DFT results

crystal  space group  system  theory  remark  result  experiment
trigonal GaAlCO  No. 156  -  MACE-MPA-0 (machine-learned potential)  doubtful: it relaxed to a cell whose proportions differ from the given one's by over 8%  elastic stiffness coefficient c44 39.77 GPa; VRH Poisson's ratio 0.314; polycrystalline longitudinal elastic wave velocity v_l 6.444 km s⁻¹; polycrystalline transverse sound velocity 3.358 km s⁻¹; elastic Debye temperature θ_D 484.9 K  -
trigonal Te  P3121  -  PET-OMat-S (machine-learned potential)  doubtful: it relaxed to a cell whose proportions differ from the given one's by over 8%; without LO-TO splitting  highest Γ-point phonon frequency 132 1/cm  highest zone-centre phonon 141.2 cm⁻¹ (powder, Raman)
orthorhombic MnNiF4  No. 65  -  LDA+U  -  net magnetization 0.5 μB/atom  -
rhombohedral PbSnAs2  No. 160  -  PBEsol+D3(BJ)  -  calculated energy band gap 0.0 eV  -
Ce2SnSiO8  I-4m2  +2% biaxial strain in the (110) plane  PBE  -  cell volume per atom 14 Å³ per atom  -
cubic Sr2AlBiO6  No. 225  at 3 GPa  PBEsol  -  cell volume per atom 12 Å³ per atom  -
tetragonal SrPbSn2O6  No. 123  -  PBE  -  electron effective mass 0.18 m₀  -
D022 NbAl3  I4/mmm  +3.6% uniaxial strain along [001], other dimensions held  SevenNet-0 (machine-learned potential)  -  strain energy per atom 10.70 meV per atom; tension-positive uniaxial stress 5.772 GPa  -
Cu2ScN2I  I-4m2  -  BLYP  -  cell volume per atom 16 Å³ per atom  -
2H-MoTe2  P63/mmc  -  rev-vdW-DF2  -  lattice parameter along the a axis 3.535 Å; lattice parameter c 14.07 Å; density 7.661 g/cc; mean nearest-neighbour distance 2.732 Å  a = 3.517 Å (trigonal prismatic coordination), density 7.7 g/cm³ (hexagonal, 298 K)
rock-salt CaO  Fm-3m  -  r2SCAN  -  lattice parameter along the a axis 4.809 Å; density 3.349 g/cc; mean nearest-neighbour distance 2.405 Å; d_min(Ca–first shell) 2.405 Å; longest Ca bond length in the first coordination shell 2.405 Å  a = 4.81 Å (face-centred cubic), density 3.34 g/cm³ (cubic, 298 K)
D022 TiAl3  I4/mmm  -  LDA  -  cell volume per atom 15 Å³ per atom  -